{"compound": "orthorhombic InB₂As₃", "space_group": "No. 36", "system": "P = 16 GPa", "method": "r²SCAN", "near-Fermi-level density of states (DOS, window half-width ≈ 0.4 eV) [states/eV per atom]": 0.195}
{"compound": "Hf2ZrNiSi4", "space_group": "Pm", "system": "-1% uniaxial strain along [010]", "method": "MS2", "near-Fermi-level density of states (DOS, window half-width ≈ 0.2 eV) [states/eV per atom]": 0.513}
{"compound": "tetragonal DyYN₂", "space_group": "No. 123", "method": "MACE-MPA-0 (machine-learned potential)", "C44 [GPa]": 123.1, "Voigt-Reuss-Hill Poisson ratio ν_VRH": 0.200, "aggregate compressional wave velocity V_P [km/s]": 6.390, "isotropic aggregate V_S [km/s]": 3.912, "Debye temperature from elastic constants [K]": 523.7}
{"compound": "WMoP2I2", "space_group": "P-6m2", "system": "at 8 GPa", "method": "PBE+D3(BJ)", "cell parameter a [Å]": 3.233, "cell parameter along the c axis [Å]": 11.91, "crystal density [g/cm^3]": 9.171, "nearest-neighbor distance averaged over all atoms [Å]": 2.581, "shortest Mo–neighbor distance in the first coordination shell [Å]": 2.405, "maximum distance from Mo to its first-shell neighbors [Å]": 2.405}
{"compound": "orthorhombic Na₄AgCoO₄", "space_group": "No. 31", "method": "PBE+U", "computed band gap on the k-point mesh, which may exceed the true gap (0 if below 0.1 eV) [eV]": 1.46}
{"compound": "TiO2-II", "space_group": "Pbcn", "experiment": "TiO2 (Pbcn): optical gap = 3.18 eV (nanostructure, roughly, taken as an indirect gap, at an unstated temperature, by EELS and diffuse reflectance, on a nanocrystalline powder)", "method": "PW91", "computed energy gap [eV]": 2.59}
{"compound": "tetragonal Rb₂PdCl₄", "space_group": "No. 123", "experiment": "a = 7.228, c = 4.34 Å (tetragonal)", "method": "GGA-PBE", "crystal density [g/cm^3]": 2.893, "nearest-neighbor distance averaged over all atoms [Å]": 2.645, "cell parameter a [Å]": 7.349, "cell parameter along the c axis [Å]": 4.455, "mean distance between the rubidium site and the 8 closest atoms [Å]": 3.433}
{"compound": "YSc2F9", "space_group": "Cmmm", "method": "GGA-PBEsol", "V/N [Å^3/atom]": 17.6}
{"compound": "CsRbF2", "space_group": "P4/mmm", "method": "PBE+D3", "V/N [Å^3/atom]": 25.5}
{"compound": "trigonal CoAg", "space_group": "No. 156", "method": "SevenNet-l3i5 (machine-learned potential)", "V/N [Å^3/atom]": 14.4}
{"compound": "Sn4Pb4C5Ge3", "space_group": "P3m1", "method": "rev-vdW-DF2", "heat of formation [eV per atom]": 0.91}
{"compound": "Mg5ZnO6", "space_group": "Cmmm", "system": "at 5 GPa", "method": "GGA-PBEsol", "maximum distance from Zn to its first-shell neighbors [Å]": 2.122, "dilatation ΔV/V [%]": -2.812}
{"compound": "hexagonal BaLa₃P₃S", "space_group": "No. 187", "method": "PBE0", "computed energy gap [eV]": 2.05}
{"compound": "In5AlN6", "space_group": "Cm", "method": "GFN1-xTB (tight binding)", "V/N [Å^3/atom]": 16.5}
{"compound": "GaSe", "system": "2D slab, biaxial in-plane strain ε = -1.2%", "method": "HSE06@PBE", "computed minimum direct energy gap [eV]": 3.415}
{"compound": "monoclinic In₃AlAs₄", "space_group": "No. 8", "system": "Cm ordering, 46% unlike pairs", "method": "PET-OMat-S (machine-learned potential)", "V/N [Å^3/atom]": 27.9}
{"compound": "monoclinic ZrTiO₄", "space_group": "No. 4", "method": "GGA-PBEsol", "remark": "doubtful", "conduction-band effective mass [m0]": 3.94}
{"compound": "orthorhombic Cd₂HgS₃", "space_group": "No. 44", "system": "-2.25% (001) biaxial strain, out-of-plane dimension fixed", "method": "GGA-PBE", "lowest ω_opt(Γ) (< 0 if imaginary) [1/cm]": 22.77}
{"compound": "SnMgO2", "space_group": "P4mm", "method": "PBE+D3(BJ)", "computed minimum direct energy gap [eV]": 1.947}
{"compound": "LaAu2", "space_group": "P6/mmm", "method": "AM05", "computed energy gap [eV]": 0.00}
{"compound": "TiCoCuAl", "space_group": "Pmmm", "method": "GGA-PBE", "heat of formation [eV per atom]": -0.31}
{"compound": "Al7P3As4", "space_group": "C2", "system": "+1% biaxial strain in the (001) plane", "method": "GGA-PBE", "computed energy gap [eV]": 1.42}
{"compound": "rhombohedral HfZr₂NbO₈", "space_group": "No. 166", "method": "MACE-MPA-0 (machine-learned potential)", "modulus of rigidity (Hill average) [GPa]": 87.74, "E_VRH [GPa]": 235.8, "C11 [GPa]": 368.0, "C12 [GPa]": 162.9, "C13 [GPa]": 223.1, "C33 [GPa]": 311.1}
{"compound": "B6P", "space_group": "R-3m", "system": "+2% biaxial strain in the (10-10) plane, other dimensions held", "method": "CHGNet 0.3.0 (machine-learned potential)", "strain energy [meV/atom]": 5.689, "average in-plane normal stress (+ tensile, − compressive) [GPa]": 4.873}